Simulation summary

DFT (LDA) gives NaNO2 in Imm2 (+0.5% biaxial strain in the (010) plane) a volume of 12 Å3/atom. Experimentally, unstrained NaNO2 (Imm2) has a volume of 13.92 Å³/atom (diffraction).